Calculated properties

* cubic ZnTiF$_{6}$ [Fm-3m, #225], +3% biaxial strain in the (001) plane: MS-PBEl average volume per atom 15.9 A^3/atom
* Cu3Au-type Pt$_{3}$Ni: PET-OMat-S (machine-learned potential) average volume per atom 14.5 A^3/atom
* CdMnTe2 [Pmm2]: r2SCAN+rVV10 (remark: not the ground state) average volume per atom 33.1 A^3/atom
* tetragonal ZrTiClF$_{5}$ [I4mm, #107]: GGA-PBEsol (remark: not the ground state) average volume per atom 18.4 A^3/atom
* rhombohedral Ca$_{2}$In$_{4}$SO$_{7}$ [R3m, #160]: GGA-PBEsol average volume per atom 15.0 A^3/atom
* orthorhombic BaAl$_{2}$O$_{4}$ [Ama2, #40], -1% biaxial strain in the (001) plane: r²SCAN average volume per atom 14.7 A^3/atom; vs lab value: unstrained BaAl2O4 (P6322): volume 14.88 Å³/atom (diffraction)
* trigonal BiSCl [P3m1, #156]: HSE06+D3(BJ) average volume per atom 26.8 A^3/atom; vs lab value: BiSCl (Pnma): volume 25.79 Å³/atom (diffraction)
* rock-salt LuSe [Fm-3m]: GGA-PBEsol average volume per atom 21.4 A^3/atom; vs lab value: volume 21.67 Å³/atom (diffraction)
* wolframite InTaO$_{4}$: MACE-MPA-0 (machine-learned potential) average volume per atom 12.5 A^3/atom; vs lab value: volume 11.98 Å³/atom (diffraction)
* monoclinic Cs$_{5}$H$_{3}$F$_{2}$ [C2/m, #12]: PET-MAD-S 1.6 (machine-learned potential) average volume per atom 29.7 A^3/atom
* B2 RuAl [Pm-3m, #221], -0.75% biaxial strain in the (110) plane: DFT-LDA average volume per atom 12.8 A^3/atom; vs lab value: unstrained RuAl (Pm-3m): volume 13.39 Å³/atom (diffraction)
* trigonal ordered In$_{0.5}$Ga$_{0.5}$As$_{0.75}$Sb$_{0.25}$ [P3m1, #156], -1.6% uniaxial strain along [1-100]: PET-OMAD-S (machine-learned potential) average volume per atom 26.7 A^3/atom
* triclinic Na$_{4}$H$_{4}$TeS$_{3}$ [P1, #1]: GGA-PBEsol average volume per atom 17.6 A^3/atom
* tetragonal TaAl$_{2}$W$_{3}$ [P4/mmm, #123]: HSE average volume per atom 15.7 A^3/atom
* tetragonal CsKMnF$_{2}$Cl$_{4}$ [I-4m2, #119]: r²SCAN average volume per atom 25.8 A^3/atom
* orthorhombic MgZrCo [Cmcm, #63]: GGA-PBEsol average volume per atom 18.0 A^3/atom
* monoclinic HfIn$_{5}$Pt$_{4}$ [C2/m, #12]: MACE-MPA-0 (machine-learned potential) average volume per atom 20.7 A^3/atom
* orthorhombic Cs$_{2}$GeP$_{2}$ [Ibam, #72], -1.2% biaxial strain in the (100) plane: HSEsol+SOC average volume per atom 32.7 A^3/atom
* monoclinic ordered ZnSiAs$_{0.5}$P$_{1.5}$ [C2, #5]: GGA-PBEsol average volume per atom 19.3 A^3/atom
* orthorhombic ordered Ga$_{0.75}$Al$_{0.25}$P$_{0.25}$As$_{0.75}$ [Pmm2, #25], +3% biaxial strain in the (001) plane: optB86b-vdW average volume per atom 23.2 A^3/atom
* orthorhombic ordered Sc$_{0.75}$Al$_{0.25}$N [Cmmm, #65]: MS1 average volume per atom 10.8 A^3/atom
* tetragonal LaBiO$_{2}$Br$_{2}$ [P4mm, #99]: HSE average volume per atom 22.7 A^3/atom
* orthorhombic SrSi [Pnma, #62]: r2SCAN+rVV10 average volume per atom 27.3 A^3/atom; vs lab value: SrSi (Cmcm): volume 27.64 Å³/atom (diffraction)
* trigonal ordered Cd$_{0.2}$Zn$_{0.8}$Te [P3m1, #156], +1% biaxial strain in the (0001) plane: GGA-PBEsol average volume per atom 29.5 A^3/atom
* trigonal Li$_{3}$LaSb$_{2}$ [P-3m1, #164]: SevenNet-l3i5 (machine-learned potential) average volume per atom 23.2 A^3/atom
* tetragonal ordered Ca$_{0.25}$Sr$_{0.75}$S [P4/mmm, #123]: DFT-LDA average volume per atom 25.0 A^3/atom
* stannite Cu2HgSnSe4 [I-42m]: GGA-PBEsol average volume per atom 24.1 A^3/atom; vs lab value: volume 24.25 Å³/atom (diffraction)
* orthorhombic InGa$_{3}$NAs$_{3}$ [Amm2, #38]: GFN1-xTB (tight binding) average volume per atom 21.3 A^3/atom
* Ti4Pt4PbSi3 [I-42m]: r²SCAN average volume per atom 17.8 A^3/atom
* hexagonal ordered Zr$_{0.5}$Ti$_{0.5}$N [P-6m2, #187]: PET-OMat-S (machine-learned potential) average volume per atom 10.9 A^3/atom
* orthorhombic ordered In$_{0.25}$Al$_{0.75}$P$_{0.75}$As$_{0.25}$ [Amm2, #38], at 1 GPa: GGA-PBEsol average volume per atom 21.9 A^3/atom
* D022 VNi$_{3}$ [I4/mmm, #139], +1.6% uniaxial strain along [001]: r²SCAN average volume per atom 10.9 A^3/atom; vs lab value: unstrained VNi3 (I4/mmm): volume 11.14 Å³/atom (diffraction)